BaMn2Ge2 (I4/mmm)
functional: PBEsol+SOC
magnetic moment: 0.85 μB/atom

CsPN2 (Fd-3m)
functional: LAK
volume: 14.0 Å³/atom

AsNS2F6 (C2/m), at 0.5 GPa
functional: HSE06+D3(BJ)
computed smallest direct gap: 3.392 eV

Ca3CuAl3Sn2 (P-62m)
functional: PBEsol
lowest optical phonon at the zone centre (negative if imaginary): 92.71 cm⁻¹
resistivity from phonons at 300 K (in the basal plane): 34.09 μΩ cm
resistivity from phonons at 300 K (along c): 33.56 μΩ cm
electron-phonon coupling constant λ: 0.313
electrons' mean free path at 300 K: 9.825 nm

Al5Si (P-62m)
functional: AM05
formation energy: 0.07 eV/atom

HfAlScMgN4 (P2/m)
functional: r2SCAN
electron effective mass: 0.35 m_e

Zn5MgS2Te4 (P3m1), at 6 GPa
functional: r2SCAN
lattice constant a: 4.048 Å
lattice constant c: 20.16 Å
density: 5.371 g/cm³
mean distance to the nearest neighbour: 2.443 Å
mean distance from the Zn site to its 4 nearest neighbours: 2.487 Å

WMoInKO8 (P3m1)
functional: r2SCAN
formation energy: -2.19 eV/atom

Ni5Ta (P-62m), -4.5% uniaxial deformation along [0001]
functional: HSE06
computed band gap: 0.00 eV

Cs2H2FCl3 (Fmm2), -1.2% uniaxial deformation along [100]
functional: PET-OMat-S (machine-learned potential)
volume: 29.3 Å³/atom

ordered In0.25Al0.75As0.25Sb0.75 (R3m)
functional: HSE06
lowest optical phonon at the zone centre (negative if imaginary): 59.10 cm⁻¹

ordered ZrVSi0.25Ge0.75 (I4mm)
functional: PET-MAD-S 1.6 (machine-learned potential)
lowest optical phonon at the zone centre (negative if imaginary): 110.6 cm⁻¹

Ni2FeMgC (P4/mmm)
functional: r2SCAN
magnetic moment: 0.39 μB/atom

Y6WO12 (R-3)
functional: r2SCAN
volume: 13.5 Å³/atom
observed: volume = 13.45 Å³/atom (diffraction)

GaIn2Zr (I4/mmm)
functional: HSEsol
lowest optical phonon at the zone centre (negative if imaginary): 92.38 cm⁻¹

Zn2Cd4Se2Te3S (P1), under biaxial strain of -1% in the (100) plane
functional: HSE06
lattice constant a: 7.143 Å
lattice constant b: 7.453 Å
lattice constant c: 7.455 Å
density: 5.543 g/cm³
mean distance to the nearest neighbour: 2.531 Å
shortest distance from Zn to its first shell of neighbours: 2.360 Å

Zr2PdGa (P4/mmm)
functional: r²SCAN+D3(BJ)
formation energy: -0.62 eV/atom

ordered Cs0.25Rb0.25Li0.5Br0.75Cl0.25 (Amm2)
functional: PBEsol
mean electronic relative permittivity: 2.780
long-wavelength refractive index (mean over directions): 1.667

ZnV4C2S (P-6m2)
functional: r²SCAN+SOC
formation energy: -0.67 eV/atom

Al2GaYN4 (Pmm2)
functional: GAM
bulk modulus: 145 GPa

τ-MnAl (P4/mmm), +1% uniaxial strain along [100], other dimensions held
functional: HISS
remark: doubtful
lowest optical phonon at the zone centre (negative if imaginary): 217.8 cm⁻¹

Ca2SiO4 (P21/m)
functional: MACE-MPA-0 (machine-learned potential)
lowest optical phonon at the zone centre (negative if imaginary): -60.99 cm⁻¹

RuVF6 (R-3)
functional: r²SCAN+rVV10
density of states within about 0.2 eV of the Fermi level: 0.253 states/eV per atom
spin polarisation near the Fermi level: 100 %
largest spin moment on one atom: 1.602 μB

Au4VNb3 (I4/mmm)
functional: PBEsol
magnetic moment: 0.10 μB/atom